Measurements on Cd2ZnSe3 (alloy, P63mc) find a band gap of 1.99 eV (295 K, photoluminescence). HSE predicts that Cd₂ZnSe₃ in Imm2, No. 44 has a calculated least direct gap of 1.67 eV and a calculated band gap with spin-orbit coupling of 1.55 eV.
HSE gives Rb₂ZrO(P₂O₇) in Pnma, No. 62 a calculated least direct gap of 6.63 eV.
HSE gives Cu2GeSeS2 in Cc a calculated least direct gap of 1.09 eV and a calculated band gap with spin-orbit coupling of 1.08 eV.
HSE predicts that Zn₂FeSbO₆ in R3, No. 146 has a calculated least direct gap of 3.81 eV, a density of 6.33 g/cm³ and an energy above competing phases of 30 meV/atom.